First-principles data

With SevenNet-0 (machine-learned potential), we obtain for ScTi5Ru2Al4 (space group I4mm, tetragonal) a S-wave velocity of the polycrystalline material of 2.089 km/s and a θD^el of 278.3 K.

With PET-OMat-S (machine-learned potential), we obtain for Ti4CN2 (space group I4/mmm, tetragonal) an E_form of -1.36 eV atom⁻¹.

Calculations on Bi3SbSe2Te4 (space group R3m, rhombohedral) (+0.75% uniaxial strain along [1-100]) with HSE06+D3(BJ) yield a V/N of 30.1 Å^3/atom.

Calculations on Sc2InAlN4 (space group R-3m) (+2% uniaxial strain along [0001]) with HSE06 yield a calculated Eg (direct) of 3.301 eV.

With r²SCAN, we obtain for ScGaAlN3 (space group I4mm, tetragonal) (at 8 GPa) a ΔV/V0 of -3.220 %.

With MACE-MPA-0 (machine-learned potential), we obtain for Ba3Ti2S6 (space group I4/mmm, tetragonal) (+1% biaxial strain in the (001) plane, other dimensions held) an energy relative to the unstrained structure of 1.868 meV/atom and an average in-plane stress (tensile positive) of 1.114 GPa.

Calculations on Ir4Pd2In5Ga (space group I4/mmm) with AM05 yield a N(E) within ~0.4 eV of EF of 0.282 states/eV per atom.

Calculations on rhenium diboride (space group R-3m, rhombohedral) (-0.8% biaxial strain in the (10-10) plane) with PBEsol yield a softest optical mode frequency at q = 0 (negative if unstable) of 91.00 1/cm.

Calculations on In2PSb (space group R3m, rhombohedral) with r²SCAN yield a softest optical mode frequency at q = 0 (negative if unstable) of 30.04 1/cm.

With r²SCAN, we obtain for VIrSn (space group F-43m, cubic) a V/N of 18.5 Å^3/atom.

With MGGAC, we obtain for RuCu (space group I41/amd, tetragonal) a N(E) within ~0.2 eV of EF of 0.991 states/eV per atom and an average Fermi velocity of 3.312 10⁵ m/s.

Calculations on ZrNbC2 (space group R3m, rhombohedral) with PET-OMat-S (machine-learned potential) yield a C44 of 60.32 GPa, a νH of 0.303, a polycrystalline longitudinal elastic wave velocity vl of 7.346 km/s, a S-wave velocity of the polycrystalline material of 3.907 km/s and a θD^el of 559.7 K.

Calculations on Zn4S2SeTe (space group P4mm) with PET-MAD-S 1.6 (machine-learned potential) yield a V/N of 19.9 Å^3/atom.

With vdW-DF3-opt2, we obtain for Ag4ICl3 (space group Pm-3m, cubic) an electron effective mass m* of 0.23 m0.

With r²SCAN, we obtain for CuInSn (space group F-43m) a V/N of 21.3 Å^3/atom.

Calculations on zinc-blende germanium carbide with PET-OMat-S (machine-learned potential) yield a lattice thermal conductivity (κxx + κyy + κzz)/3 at 300 K of 222.2 W/m·K and a directionally averaged lattice thermal conductivity at 300 K without isotope scattering of 773.8 W/m·K.

Calculations on NiGe (space group P4/nmm) (-3% biaxial strain in the (110) plane) with r²SCAN (remark: without LO-TO splitting) yield an ω_max(Γ) of 339 1/cm.

With WC, we obtain for La6Zn4AlGa (space group I4/mmm, tetragonal) (remark: doubtful: it includes the strain energy of another functional's geometry) a ΔH_mix relative to La3Zn2Ga (P4/mmm) and La3Zn2Al (P4/mmm) of 2.161 meV/atom.

With r²SCAN, we obtain for Rb2PtP2 (space group Cmcm, orthorhombic) an E_form of -0.65 eV atom⁻¹.

With r²SCAN, we obtain for γ-phosphorus(V) nitride (at 8 GPa) a cell length a of 2.594 Å, a length of lattice vector b of 12.65 Å, a lattice parameter c of 4.292 Å, a ρ of 3.844 g/cm^3, an average nearest-neighbor distance of 1.648 Å and a minimum first-shell distance around N of 1.567 Å. Measurements on P3N5 (Imm2) find a = 2.613 Å (powder XRD, on the paper's own axes). Measurements on P3N5 (γ, Imm2) at ambient pressure find a density of 3.65 g/cm³.

Calculations on Na2MoO2Se2 (space group C2/c, monoclinic) with PBEsol yield a V/N of 21.6 Å^3/atom.

With SevenNet-0 (machine-learned potential), we obtain for NbW3 (space group Immm, orthorhombic) (at 6 GPa) a softest optical mode frequency at q = 0 (negative if unstable) of 80.85 1/cm.

With mBEEF, we obtain for NaScSe2 (space group P-3m1, trigonal) a calculated Eg (direct) of 2.472 eV.

Calculations on BaCaPI (space group R3m) with AM05 yield an electron effective mass m* of 0.53 m0.

With LDA, we obtain for CuIn2 (space group Fm-3m, cubic) a V/N of 19.5 Å^3/atom.

Calculations on Pd4PtAg4 (space group I4/mmm) with MACE-MPA-0 (machine-learned potential) yield a θD^el of 250.2 K.

Calculations on SrCaSn2O6 (space group Imm2, orthorhombic) (on the lattice of SrPbSn2O6) with HSE06 yield a calculated energy band gap of 3.35 eV.

With r²SCAN, we obtain for Ta2GeP (space group Pc) (remark: doubtful: the cell and its end members may not have kept one structure) a ΔH_mix relative to TaGe (I41md) and TaP (I41md) of 17.35 meV/atom.

Calculations on Rb2K3AgO2Te (space group Pmm2) (+3% biaxial strain in the (100) plane) with PBEsol yield an energy relative to the unstrained structure of 8.244 meV/atom and an average in-plane stress (tensile positive) of 1.329 GPa.

Calculations on Ti2Pt (space group C2/m, monoclinic) with HSE06 yield a N(E) within ~0.4 eV of EF of 0.442 states/eV per atom.

With PBEsol, we obtain for HfAu4 (space group I4/m, tetragonal) a N(E) within ~0.2 eV of EF of 0.283 states/eV per atom, a Voigt–Reuss–Hill shear modulus of 46.84 GPa, an E_Hill of 129.1 GPa, a C11 of 214.3 GPa, a C12 of 149.8 GPa and a C13 of 163.6 GPa.

Calculations on In5AlN6 (space group Pmm2) with r²SCAN yield a softest optical mode frequency at q = 0 (negative if unstable) of 68.12 1/cm, a lattice thermal conductivity (κxx + κyy + κzz)/3 at 300 K of 51.24 W/m·K and a directionally averaged lattice thermal conductivity at 300 K without isotope scattering of 51.56 W/m·K.